First-principles data

Within HSE, Sn substituting for P in SrPS3 (space group P21/c) (25% Sn) is found to have a lattice constant a of 6.915 Å, a lattice constant b of 7.767 Å, a lattice constant c of 11.54 Å, a mean distance from the doped site to its 4 nearest neighbours of 2.425 Å and a change in volume per atom of 4.279 %.
TiNb2Mo5 (space group I4/mmm) was studied in r²SCAN, where its lattice constant a equals 6.372 Å, its lattice constant c equals 6.370 Å, its density equals 9.161 g/cm³, its mean distance to the nearest neighbour equals 2.759 Å and its mean distance from Nb to its 8 nearest neighbours equals 2.759 Å.
Within GGA-PBEsol, WCrMn4 (space group F-43m) is found to have a lattice constant a of 6.505 Å.
The point defect P_Se in Ag2InBSe4 (space group I-4) (1 in 16) was studied in r²SCAN, where its lattice constant a equals 5.891 Å, its lattice constant c equals 10.70 Å, its mean distance from the doped site to its nearest neighbour equals 1.942 Å and its change in volume per atom equals -1.174 %.
YPt2Zn (space group P4/mmm) was studied in r²SCAN, where its lattice constant a equals 3.462 Å and its lattice constant c equals 5.927 Å.
Ca6Ge2O (space group P21/c) was studied in r²SCAN, where its lattice constant a equals 6.782 Å, its lattice constant b equals 6.906 Å and its lattice constant c equals 11.78 Å.
The point defect In_Ga in V3Ga2C (space group P4132) (1 in 8) was studied in r²SCAN, where its lattice constant a equals 6.649 Å, its mean distance from the doped site to its 12 nearest neighbours equals 2.749 Å and its change in volume per atom equals 2.067 %.
The point defect K_La in Ba2LaTaO6 (space group R-3) (1 in 4) was studied in r²SCAN, where its lattice constant a equals 6.187 Å, its lattice constant c equals 14.80 Å, its mean distance from the doped site to its 6 nearest neighbours equals 2.511 Å and its change in volume per atom equals 0.990 %.
HoCoIn5 (space group P4/mmm) was studied in GGA-PBEsol, where its lattice constant a equals 4.507 Å and its lattice constant c equals 7.379 Å. As measured, it has a = 4.547, c = 7.411 Å (diffraction).
The point defect Te_Sb (site 1 of 6) in In5Al3As2Sb6 (space group Pm) (1 in 12) was studied in r²SCAN, where its lattice constant a equals 9.064 Å, its lattice constant b equals 4.453 Å, its lattice constant c equals 12.46 Å, its mean distance from the doped site to its 4 nearest neighbours equals 2.913 Å and its change in volume per atom equals 0.967 %.
The point defect S_P (next to 1 B) in Ga2B3P5 (space group Imm2) (1 in 15) was studied in r²SCAN, where its lattice constant a equals 3.424 Å, its lattice constant b equals 17.80 Å, its lattice constant c equals 4.805 Å, its mean distance from the doped site to its nearest neighbour equals 2.000 Å and its change in volume per atom equals -0.464 %.
Within r²SCAN, the point defect Co_Fe in monoclinic FeAsO4 (space group P21/c) (1 in 8) (remark: not the ground state) is found to have a lattice constant a of 5.046 Å, a lattice constant b of 8.131 Å, a lattice constant c of 7.957 Å, a mean distance from the doped site to its 5 nearest neighbours of 1.936 Å and a change in volume per atom of -0.234 %.
Within r²SCAN, FeCo4Ga3 (space group P4/mmm) is found to have a lattice constant a of 2.844 Å and a lattice constant c of 11.46 Å.
Sc12TiAl3 (space group P4/mmm) was studied in r²SCAN, where its lattice constant a equals 4.427 Å and its lattice constant c equals 17.93 Å.
Hf substituting for Ti in MoSi2-type Ti2Pd (space group I4/mmm) (1 in 18) was studied in r²SCAN, where its lattice constant a equals 3.112 Å, its lattice constant c equals 9.992 Å, its mean distance from the doped site to its 14 nearest neighbours equals 2.974 Å and its change in volume per atom equals 1.248 %.
BaCo2Ge2 (space group I4/mmm) was studied in r²SCAN, where its lattice constant a equals 3.983 Å and its lattice constant c equals 12.34 Å. Experiment gives BaCo2Ge2 (I4/mmm) a = 4.086, c = 11.779 Å (X-ray diffraction).